First-principles data

intermetallic HfZrCoNi [Amm2], (001) in-plane biaxial strain of +2%, no out-of-plane cell relaxation by PET-OMat-S (machine-learned potential) (remark: without LO-TO splitting) → highest phonon wavenumber at q = 0 (without LO–TO splitting) 193 1/cm
Li3PO4 [P-3m1] by SG4 (remark: doubtful) → harmonic mean of the directional hole effective masses 3.253 mₑ
In3AlN4 [R3m] by MACE-MPA-0 (machine-learned potential) (remark: without LO-TO splitting) → highest phonon wavenumber at q = 0 (without LO–TO splitting) 727 1/cm
ordered RbMg0.5Cd0.5F3 [Fm-3m] by PET-MAD-S 1.6 (machine-learned potential) → lowest zone-centre optic mode frequency (negative when imaginary) 76.10 1/cm, direction-averaged lattice contribution to the thermal conductivity at 300 K 2.315 W m⁻¹ K⁻¹, directionally averaged lattice thermal conductivity at 300 K without isotope scattering 2.327 W m⁻¹ K⁻¹
NaInBr4 [I-4] by PET-OMat-S+D3(BJ) (machine-learned potential) → formation enthalpy -1.30 eV per atom
cesium chloride CsCl3 [R-3m] by PBEsol → theoretical bandgap 2.61 eV
intermetallic Mn3Ga2Al [Cmmm] by PBEsol → formation enthalpy -0.18 eV per atom
rubidium sodium zinc oxide RbNaZnO2 [C2/c], with the lattice vectors of KNaZnO2 by HSE06 → nearest-neighbor distance averaged over all atoms 2.205 Å, average nearest-neighbor distance at the 10-coordinate Rb site 2.992 Å
hexagonal diamond Si [P63/mmc], +3% biaxial strain parallel to (10-10) by WC → volume per atom 21.0 Å3/atom [experimental value: unstrained Si (Fd-3m): volume 20.02 Å³/atom (300 K, diffraction)]
TiW2Pt [Ama2] by r²SCAN+SOC → D(E) averaged from about 0.2 eV below to about 0.2 eV above EF 0.841 states/eV per atom
ordered Mg0.25Zn0.75GeAs2 [P1] by rev-vdW-DF2 (remark: doubtful: it includes the strain energy of another functional's geometry) → formation enthalpy -0.15 eV per atom
zinc lead phosphide ZnPbP2 [P-4m2] by LC-ωPBE (remark: doubtful) → theoretical smallest direct gap 4.508 eV
sodium lithium calcium phosphide Na2Li2CaP2 [R-3m] by r²SCAN (remark: doubtful) → harmonic mean of the directional hole effective masses 0.461 mₑ
intermetallic MnGa [Cmcm], under +2.4% shear between [100] and [010] by r²SCAN (remark: without LO-TO splitting) → highest phonon wavenumber at q = 0 (without LO–TO splitting) 259 1/cm
L12 TiRh3, [001] axis strained by +3%, remaining dimensions unchanged by PET-OMAD-S (machine-learned potential) (remark: without LO-TO splitting) → highest phonon wavenumber at q = 0 (without LO–TO splitting) 207 1/cm
InAl2AsP2 [P3m1] by GW (G₀W₀@r²SCAN) → theoretical smallest direct gap 2.668 eV
Y2SiBr2 [R-3m] by rVV10 (remark: without LO-TO splitting) → highest phonon wavenumber at q = 0 (without LO–TO splitting) 323 1/cm
intermetallic Pd6AgAu3In2 [Cm] by HSE06 → theoretical bandgap 0.00 eV
barium nickel silicide BaNi2Si [Pmmn] by PBEsol → lowest zone-centre optic mode frequency (negative when imaginary) 52.43 1/cm, λ 0.263, 300 K electron mean free path 9.357 nm
intermetallic Sc3Pt2Mg [P4/mmm] by r²SCAN+SOC → formation enthalpy -0.91 eV per atom
lithium cadmium iodide Li2CdI4 [I-42m] by HSE06 → formation enthalpy -1.17 eV per atom
ZrSn3S7Se [P3m1] by DD-RSH-CAM → theoretical smallest direct gap 2.266 eV
lanthanum palladium manganese germanide LaPdMnGe2 [I-4m2] by LDA → total magnetic moment per atom 0.64 μ_B/atom
La2CuAuZn4Sn2 [Amm2] by AM05 → D(E) averaged from about 0.4 eV below to about 0.4 eV above EF 0.419 states/eV per atom
ScHfIrCu [F-43m] by r²SCAN → volume per atom 16.9 Å3/atom
AlN [Fm-3m], +1% biaxial strain in the (001) plane, other dimensions held by MEAM (force field) → E_strained − E_unstrained 3.317 meV per atom, average in-plane normal stress (+ tensile, − compressive) 5.987 GPa
tetragonal AgInS2 by PBEsol → formation enthalpy -0.43 eV per atom
Si3P4 [Fd-3m] by HSE06 → volume per atom 16.9 Å3/atom
cesium potassium thallium chloride CsK2TlCl4 [P2/m] by r²SCAN+D4 → εs 9.6
ordered Rb0.25K0.5Na0.25Br [P2/m], -1.5% biaxial strain parallel to (001) by rev-vdW-DF2 → volume per atom 34.9 Å3/atom
Y2ZnGeO6 [R3] by HSE06 → theoretical smallest direct gap 5.324 eV
strontium palladium copper germanide SrPdCuGe2 [I-4m2], at a pressure of 16 GPa by PET-OMAD-S (machine-learned potential) → volume per atom 16.3 Å3/atom